Calculated properties

TaOsRh2 (space group P4/mmm) was studied in BEEF-vdW, where its formation energy per atom equals -0.4 eV per atom.

Within PBEsol, hexagonal LaPtSn (space group No. 187) (-2.4% biaxial strain in the (11-20) plane) is found to have a lowest Γ-point phonon frequency excluding acoustic modes (imaginary reported as negative) of 83.47 cm^-1.

Within optPBE-vdW, tetragonal AuAgIn4 (space group No. 123) is found to have a theoretical band gap Eg of 0.0 eV.

Within PBEsol, Rb2AsOF5 (space group I4mm) (-0.5% biaxial strain in the (110) plane) (remark: without LO-TO splitting) is found to have a highest-frequency Γ mode without LO–TO splitting of 847 cm^-1.

V3Al (space group P4/mmm) was studied in r2SCAN-L, where its DOS within ~0.2 eV of EF equals 0.774 states/eV per atom and its average Fermi velocity equals 2.645 10⁵ m/s.

Within bond-order (force field), WZ GaAs (+6.75% shear strain between [0001] and [11-20]) (remark: without LO-TO splitting) is found to have a highest-frequency Γ mode without LO–TO splitting of 309 cm^-1. In experiments on GaAs (P63mc), the highest zone-centre phonon is 267 cm⁻¹ (nanostructure, Raman scattering at room temperature).

LaNiAl3 (space group I-4m2) was studied in SevenNet-l3i5 (machine-learned potential), where its formation energy per atom equals -0.5 eV per atom.

orthorhombic AuNCO (space group No. 63) was studied in LDA (remark: doubtful: it relaxed to a cell whose proportions differ from the given one's by over 8%), where its average volume per atom equals 14 Å³/atom.